PbCsCl2Br perovskite (P4/mmm), ε_[100] = -3%, uniaxial
functional: PBE
remark: without LO-TO splitting
maximum zone-center phonon frequency (no LO-TO splitting): 151 cm-1

Ga4TeSe3 (P3m1), -0.5% biaxial strain in the (0001) plane
functional: GW (G₀W₀@PBE)
theoretical smallest direct gap: 1.340 eV

NbTa5N3 (Cm), biaxially strained by -1% in the (001) plane
functional: r2SCAN
V/N: 13.2 Å3/atom

ZnSnF6 (Pm), -4.5% biaxial strain in the (100) plane
functional: PET-OMAD-S (machine-learned potential)
V/N: 12.2 Å3/atom
measured: unstrained ZnSnF6 (R-3): volume 13.55 Å³/atom (diffraction)